| Crystal | Space group | Theory | Remark | Result | experiment |
|---|---|---|---|---|---|
| Bi1 Cl1 F2 | P-3m1, #164 | DFT-HSE06 | - | calculated direct gap E_g^dir 3.63 eV | - |
| Mg4Tl3Ge4 (magnesium thallium germanide) | C2/m, #12 | r2SCAN, for the best-conducting or the mean polarisation | - | first plasmon energy E_p (best-conducting or mean polarisation) 13.12 eV | - |
| RbScH4 | P4/mmm | DFT-r2SCAN | - | average volume per atom 16.7 Å3/atom | - |
| intermetallic CuBe3 | I4/mmm, #139 | DFT-r2SCAN | - | ΔE_f -0.06 eV/atom | - |
| intermetallic NaPdPb | P2_1/m, #11 | DFT-PBEsol | - | magnetic moment 0.00 μB per atom | - |
| intermetallic PtGaAl | P4_2/mmc, #131 | DFT-r2SCAN | - | ρ_calc 9.37 g/cm³; decomposition energy ΔE_d (compound minus competing phases) 9 meV atom⁻¹; cohesive energy 4.84 eV/atom; Fermi-level density of states 0.37 per eV per atom | - |
| La2MgZrO6 (lanthanum magnesium zirconium oxide) | C2/m, #12 | DFT-r2SCAN | - | magnetic moment 0.00 μB per atom | - |
| CsAgCl3 | I4/mmm | r2SCAN+rVV10, from the optical spectrum | - | plasma frequency ω_p of the free electrons 2.18 eV | - |
| rock salt lead telluride | - | r2SCAN+rVV10 | - | ρ_calc 8.13 g/cm³; decomposition energy ΔE_d (compound minus competing phases) -282 meV atom⁻¹; cohesive energy 3.29 eV/atom | density = 8.16 g/cm³ (altaite, 293 K), cohesive energy = 465 kJ/mol (heats of formation) |
| Cr8Al3B6 (chromium aluminum boride) | Cmmm, #65 | a learned potential, Reuss's bound at 300 K, on a structure that the potential relaxed and DFT didn't | - | K_R (300 K, MLIP) 185 GPa | - |
| intermetallic YNb2Rh2 | I4/mmm, #139 | DFT-PBEsol | - | calculated band gap E_g 0.00 eV | - |
| Mg2RhH2 (magnesium rhodium hydride) | I4/mmm, #139 | DFT-PBEsol | - | resistivity ρ at 300 K 19.8 μΩ-cm | - |
| KAcZr2O6 | Cm | DFT-PBEsol | - | magnetic moment 0.00 μB per atom | - |
| KCuHfS3 (potassium copper hafnium sulfide) | Cmcm, #63 | DFT-HSE06 | - | calculated band gap E_g 1.64 eV | optical gap = 1.7 eV (roughly, at an unstated temperature, by diffuse reflectance, on a powder) |
| chalcopyrite-type zinc germanium phosphide | - | DFT-r2SCAN | without LO-TO splitting | highest phonon wavenumber at q = 0 (without LO–TO splitting) 394 1/cm | highest zone-centre phonon = 399 cm⁻¹ (optical phonon spectroscopy) |
| Ge1 Mg1 Na2 S4 | Pc, #7 | a fit to the RPA's screening (on r2SCAN's bands) | - | inverse screening length μ 1.20 Å⁻¹ | - |